When Cs2ZnPbCl6 [Fm-3m] is calculated with HSE06 hybrid DFT, the volume is 30.5 Å³/atom. When CaMg2Ag3 [P4/mmm] is calculated with DFT (PBEsol), the density of states within about 0.2 eV of the Fermi level is 0.388 states/eV per atom. When tetragonal Zn-Cd-Zr-Bi compound ZnCd3Zr4Bi4 [I4mm] is calculated with DFT-LDA (remark: doubtful: it includes the strain energy of another functional's geometry), the formation energy is -0.29 eV/atom. We ran r2SCAN meta-GGA on orthorhombic YVO4 (yttrium vanadium oxide) [Cmcm] and found that its volume is 14.9 Å³/atom. Experimentally, YVO4 (I41/amd) has a volume of 13.28 Å³/atom (diffraction). When hexagonal FeNiAs (iron nickel arsenide) [P-62m] is calculated with DFT (PBEsol) (remark: not the ground state), the spin polarisation near the Fermi level is -51.19 %, the shear modulus (Hill average) is 64.26 GPa, the Young's modulus (Hill average) is 173.2 GPa, the elastic constant C11 is 265.5 GPa, the elastic constant C12 is 150.9 GPa and the elastic constant C13 is 155.4 GPa. When orthorhombic Sr3Al2SnGe (strontium aluminum tin germanide) [Imm2] is calculated with SevenNet-l3i5 (machine-learned potential), the lowest optical phonon at the zone centre (negative if imaginary) is 45.40 cm⁻¹. We ran DFT (PBEsol) on HfSn2O6 [P-31m] (remark: without LO-TO splitting) and found that its highest zone-center phonon frequency is 705 cm-1. When monoclinic ScBrI2 [Cm] is calculated with vdW-DF3-opt2, the volume is 41.6 Å³/atom. When hexagonal ScInS2 (scandium indium sulfide) [P63/mmc] is calculated with DFT (PBEsol) (remark: doubtful: the gap is so narrow that the bands may be inverted), the hole mass (harmonic mean over directions) is 0.256 m_e. When tetragonal Cs2TiBr5I [I4mm] (biaxially strained by +1% in the (110) plane, cell otherwise fixed) is calculated with r2SCAN meta-GGA, the calculated band gap is 1.41 eV. We ran PET-MAD-S 1.6+D3(BJ) (machine-learned potential) on trigonal ZrSn2S3Se3 [P3m1] and found that its volume is 24.5 Å³/atom. We ran r2SCAN meta-GGA on trigonal V3MoS5Se3 [P3m1] (keeping the W3MoS5Se3 lattice) and found that its density of states within about 0.4 eV of the Fermi level is 0.190 states/eV per atom, its spin polarisation near the Fermi level is -49.88 % and its largest spin moment on one atom is 1.037 μB. We ran HSE06+D3(BJ) on tetragonal SiGe3S8 [I-42m] and found that its bulk modulus is 37 GPa. When cubic FeRhCoSi (iron rhodium cobalt silicide) [F-43m] (uniaxial ε_[001] = +2%, ε⊥ = 0) is calculated with HSE06 hybrid DFT, the density of states within about 0.2 eV of the Fermi level is 0.126 states/eV per atom, the spin polarisation near the Fermi level is 95.45 %, the largest spin moment on one atom is 3.562 μB, the energy relative to the unstrained cell is 4.210 meV/atom and the uniaxial stress, positive in tension is 5.538 GPa. We ran DFT (PBEsol) on rhombohedral Ba-Ir-Ni-Au compound BaIrNiAu [R3m] and found that its phonon-limited resistivity at 300 K is 21.5 μΩ cm. When tetragonal YAsO4 [I41/a] (keeping the ScAsO4 lattice) is calculated with DFT-LDA, the lowest optical phonon at the zone centre (negative if imaginary) is 156.6 cm⁻¹.